Computed values

formula	space group	case	method	remark	result	experimental value
Au₂AlSn	P-6m2, hexagonal	-	PET-OMat-S (machine-learned potential)	-	softest optical mode frequency at q = 0 (negative if unstable) 38.57 cm⁻¹	-
TlBiO₃	Pbcm, orthorhombic	-	DFT-HSE06	doubtful: the step to a band edge, which was taken from another method's bands, may not hold here	theoretical electronic band gap 0.81 eV	-
Na₂CuF₄	P2₁/c, monoclinic	under biaxial strain of +1.5% in the (100) plane	DFT-PBEsol	-	maximum site-projected spin moment 0.694 Bohr magnetons; ΔE vs. the undeformed cell 0.959 meV/atom; mean in-plane stress σ∥ (positive = tensile) 1.234 GPa	-
ordered BaZr₀.₅Ti₀.₅O₃	Pmm2, orthorhombic	-	DFT-PBEsol	-	theoretical minimum vertical band gap 2.709 eV	-
Ba₃BPO₃	P6₃/mmc, hexagonal	under biaxial strain of -1% in the (0001) plane	DFT-PBE	-	volume 23.2 A^3/atom	unstrained Ba3BPO3 (P63/mmc): volume = 22.13 Å³/atom (diffraction)
B20 osmium monosilicide	-	-	PET-MAD-S 1.6 (machine-learned potential)	-	softest optical mode frequency at q = 0 (negative if unstable) 106.6 cm⁻¹	-
ordered Hf₀.₅Ti₀.₅O₂	P2₁, monoclinic	-1% uniaxial deformation along [100]	DFT-PBEsol	-	CBM effective mass 1.91 m_0	-
ordered Mg₀.₇₅Zn₀.₂₅O	P3m1, trigonal	-	DFT-PBE	-	CBM effective mass 0.30 m_0	-
Mg3Pd3As4	P-43m	+0.8% uniaxial strain along [111]	MACE-MPA-0 (machine-learned potential)	-	volume 21.5 A^3/atom	-
Ru₂RhNiAl₄	R-3m, rhombohedral	-3% uniaxial deformation along [0001]	PET-OMat-S (machine-learned potential)	-	volume 12.9 A^3/atom	-
hcp cobalt metal	-	-	DFT (LDA)	-	magnetization M 1.54 μB/atom	saturation moment per atom = 1.72 μB (bulk)
MgMnTe₂	P-4m2, tetragonal	-	DFT-PBEsol	not the ground state	maximum site-projected spin moment 4.248 Bohr magnetons	-
SbAgSn₂Al₂	P-6m2, hexagonal	P = 3 GPa	DFT (LDA)	doubtful	DOS near EF (about ±0.2 eV) 0.338 states/eV per atom	-
cubic lead(II) zirconate	Pm-3m, cubic	-	DFT-r2SCAN	-	theoretical electronic band gap 2.80 eV	-
lutetium orthoaluminate (LuAlO₃)	R32, rhombohedral	lattice parameters set to InAlO₃ values	DFT-PBE	-	theoretical minimum vertical band gap 4.632 eV	-
gupeiite (triiron silicide)	-	lattice parameters set to Fe₃Al values	DFT-PBEsol	-	DOS near EF (about ±0.2 eV) 0.777 states/eV per atom; mean carrier speed at the Fermi energy 2.733 10⁵ m/s; spin polarization around the Fermi energy -16.71 %; maximum site-projected spin moment 2.549 Bohr magnetons	unstrained Fe3Si (Fm-3m): ordered moment = 1.2 μB (for Fe)